Calculated properties

Compound	Symmetry	System	Method	Remark	Result	measured
TaNbC2	P-6	-	LDA	-	lattice constant a 5.229 Å; lattice constant c 5.966 Å; density 10.50 g/cm³; average nearest-neighbor distance 2.142 Å; d_min(Nb–first shell) 2.168 Å; d_max from Nb to its first coordination shell 2.189 Å	-
ordered Hf₀.₅Zr₀.₅N	P6̄m2, hexagonal	uniaxial strain ε = +1.6% along [11̄00]	PBEsol	-	lattice constant a 3.177 Å; lattice constant c 5.398 Å; density 10.59 g/cm³; average nearest-neighbor distance 2.254 Å; d_min(N–first shell) 2.248 Å; d_max from N to its first coordination shell 2.300 Å	-
AgSbPCl	Amm2	-	PBE+D3(BJ)	-	lattice constant a 3.978 Å; b 3.800 Å; lattice constant c 22.53 Å; density 5.773 g/cm³; average nearest-neighbor distance 2.621 Å; d_min(Sb–first shell) 2.634 Å	-
ordered W₀.₅Mo₀.₅O₃	P4mm, tetragonal	(001) in-plane biaxial strain of +2%	PBEsol	-	lattice constant a 5.389 Å; lattice constant c 3.924 Å; density 5.476 g/cm³; d_max from Mo to its first coordination shell 1.918 Å; strain perpendicular to the (001) plane -1.586 %	-
CdZnSSe	P3m1, trigonal	-	PBE	-	lattice constant a 4.120 Å; lattice constant c 6.759 Å; density 4.827 g/cm³; average nearest-neighbor distance 2.442 Å; d_min(S–first shell) 2.354 Å; d_max from S to its first coordination shell 2.550 Å	-
GeSiN₂O	P2₁, monoclinic	(010) in-plane biaxial strain of +0.75%	PBEsol	-	lattice constant a 5.412 Å; b 4.979 Å; lattice constant c 5.429 Å; density 3.679 g/cm³; average nearest-neighbor distance 1.701 Å; d_min(Si–first shell) 1.637 Å	-
calcite-type VBO3	R-3c	-2.4% biaxial strain in the (0001) plane	PBEsol	-	lattice constant a 4.487 Å; lattice constant c 14.80 Å; density 4.237 g/cm³; average nearest-neighbor distance 1.498 Å; d_min(O–first shell) 1.375 Å; d_max from O to its first coordination shell 1.375 Å	unstrained VBO3 (R-3c): a = 4.573, c = 14.32 Å (diffraction)
PtPdNi₂Ge₄	Pm, monoclinic	-	PBEsol	-	lattice constant a 5.518 Å; b 3.566 Å; lattice constant c 5.962 Å; density 10.04 g/cm³; average nearest-neighbor distance 2.412 Å; lattice parameter β (conventional cell) 90.03 deg	-
V	Im-3m	at 10 GPa	PBE	-	lattice constant a 2.947 Å; density 6.610 g/cm³; average nearest-neighbor distance 2.552 Å; d_min(V–first shell) 2.552 Å; d_max from V to its first coordination shell 2.552 Å; relative change in volume ΔV/V0 -4.870 %	V (Im-3m) at ambient pressure: a = 3.039 Å (293 K); V (bcc, Im-3m) at ambient pressure: density = 5.96 g/cm³ (298 K)
beta-BeO	-	-	PBEsol	-	lattice constant a 4.614 Å; lattice constant c 2.690 Å; density 2.901 g/cm³; average nearest-neighbor distance 1.618 Å; d_min(O–first shell) 1.618 Å; d_max from O to its first coordination shell 1.673 Å	a = 4.75, c = 2.74 Å (β, high-temperature phase, prepared at 2100 C, X-ray diffraction), density = 2.69 g/cm³ (beta, tetragonal)
BiSeBr	Pnma, orthorhombic	-	PBE+D3(BJ)	-	lattice constant a 8.215 Å; b 4.108 Å; lattice constant c 10.38 Å; density 6.973 g/cm³; average nearest-neighbor distance 2.863 Å	a = 8.214, b = 4.108, c = 10.477 Å (powder XRD, on the paper's own axes), density = 6.94 g/cm³ (298 K, X-ray)
CdSnO₂	P4mm, tetragonal	-	rev-vdW-DF2	-	lattice constant a 3.973 Å; lattice constant c 4.411 Å; density 6.274 g/cm³; average nearest-neighbor distance 2.224 Å	-
Ba₂YFe₃O₈	P4/mmm, tetragonal	-	PBE+U	-	lattice constant a 3.950 Å; lattice constant c 11.98 Å	a = 3.917, c = 11.825 Å (295 K, neutron powder diffraction)
ordered NiGe₀.₂₅Si₀.₇₅	P2₁, monoclinic	under an applied pressure of 8 GPa	PBEsol	-	lattice constant a 5.139 Å; b 5.500 Å; lattice constant c 6.596 Å; density 6.977 g/cm³; average nearest-neighbor distance 2.256 Å; d_min(Ge–first shell) 2.301 Å	-
Ba₄VMo₂O₁₂	C2/m, monoclinic	-	PBE+U	-	lattice constant a 9.965 Å; b 5.766 Å; lattice constant c 9.909 Å; lattice parameter β (conventional cell) 109.1 deg	-
Fe₃SSe₂	P6̄m2, hexagonal	-	PBE	-	lattice constant a 3.713 Å; lattice constant c 15.29 Å; density 6.504 g/cm³; average nearest-neighbor distance 2.428 Å	-
PtPdGeSi	Pm, monoclinic	uniaxial strain ε = +2.4% along [100]	r2SCAN	-	lattice constant a 5.809 Å; b 3.558 Å; lattice constant c 6.101 Å; density 10.60 g/cm³; average nearest-neighbor distance 2.455 Å; d_min(Ge–first shell) 2.506 Å	-
TaSiC2	P3m1	+1% biaxial strain in the (0001) plane	PBE	-	lattice constant a 3.259 Å; lattice constant c 16.39 Å; density 7.704 g/cm³; average nearest-neighbor distance 1.979 Å; d_min(Ta–first shell) 2.033 Å; d_max from Ta to its first coordination shell 2.167 Å	-
Mo3Fe3N	Fd-3m	-	PBE	not the ground state	lattice constant a 11.01 Å; density 9.356 g/cm³; average nearest-neighbor distance 2.218 Å; d_min(Mo–first shell) 2.122 Å; d_max from Mo to its first coordination shell 2.122 Å	a = 11.086 Å (powder)
HfVNb₂Si₄	Pmmm, orthorhombic	under an applied pressure of 20 GPa	PBE	-	lattice constant a 3.477 Å; b 4.382 Å; lattice constant c 7.363 Å; density 7.808 g/cm³; average nearest-neighbor distance 2.504 Å; mean distance d_avg of the 12 nearest atoms from the V site 2.694 Å	-
MgNi₄O₅	P4/mmm, tetragonal	-	PBE+U	-	lattice constant a 2.990 Å; lattice constant c 21.09 Å	-
Er₆Ni₂Ga	Immm, orthorhombic	-	PBE	-	lattice constant a 9.169 Å; b 9.448 Å; lattice constant c 9.851 Å	-
MoPI	P6̄m2, hexagonal	under an applied pressure of 1.5 GPa	PBE+D3(BJ)	-	lattice constant a 3.335 Å; lattice constant c 12.12 Å; density 7.219 g/cm³; average nearest-neighbor distance 2.604 Å; d_min(Mo–first shell) 2.426 Å; d_max from Mo to its first coordination shell 2.782 Å	-
layered perovskite Li₂La₂Ti₃O₁₀	-	(110) in-plane biaxial strain of +1.5%	PBEsol	-	lattice constant a 3.848 Å; lattice constant c 26.64 Å; density 5.014 g/cm³; average nearest-neighbor distance 1.985 Å; d_min(La–first shell) 2.519 Å; d_max from La to its first coordination shell 2.882 Å	unstrained Li2La2Ti3O10 (I4/mmm): a = 3.83, c = 26.56 Å (powder X-ray diffraction)
InGaO₃	Cm, monoclinic	-	PBEsol	-	lattice constant a 12.19 Å; b 3.176 Å; lattice constant c 6.408 Å; density 6.479 g/cm³; average nearest-neighbor distance 1.952 Å; lattice parameter β (conventional cell) 106.0 deg	-
CoNi₃O₄	P2/m, monoclinic	uniaxial strain ε = +0.75% along [100]	PBEsol	-	lattice constant a 5.118 Å; b 2.869 Å; lattice constant c 5.084 Å; density 7.039 g/cm³; average nearest-neighbor distance 2.059 Å; d_min(O–first shell) 2.058 Å	-
AgC6	P6/mmm	-	PBEsol	-	lattice constant a 4.250 Å; lattice constant c 5.984 Å; density 3.192 g/cm³; average nearest-neighbor distance 1.686 Å	-
ordered Ga₀.₅Al₀.₅N	Pmn2₁, orthorhombic	-	PBEsol	-	lattice constant a 3.147 Å; b 5.449 Å; lattice constant c 5.093 Å; density 4.743 g/cm³; average nearest-neighbor distance 1.902 Å; d_min(N–first shell) 1.886 Å	-
Fe₂Ta₄S₅Se₅	Cm, monoclinic	spin polarization neglected	PBE+D3(BJ)	-	lattice constant a 12.47 Å; b 3.297 Å; lattice constant c 15.40 Å; density 7.293 g/cm³; average nearest-neighbor distance 2.381 Å	-
HfPd₅	F4̄3m, cubic	-	PBE	-	lattice constant a 7.338 Å; density 11.95 g/cm³; average nearest-neighbor distance 2.740 Å; d_min(Hf–first shell) 3.043 Å; d_max from Hf to its first coordination shell 3.177 Å	-
SrMnOS	R3m, rhombohedral	under an applied pressure of 4 GPa	PBE	-	lattice constant a 3.687 Å; lattice constant c 17.62 Å; density 4.577 g/cm³; average nearest-neighbor distance 2.467 Å; mean distance d_avg of the 6 nearest atoms from the Mn site 2.492 Å	-
RbGdCdSe₃	Cmcm, orthorhombic	-	PBE+U	-	lattice constant a 4.324 Å; b 15.69 Å; lattice constant c 11.29 Å	-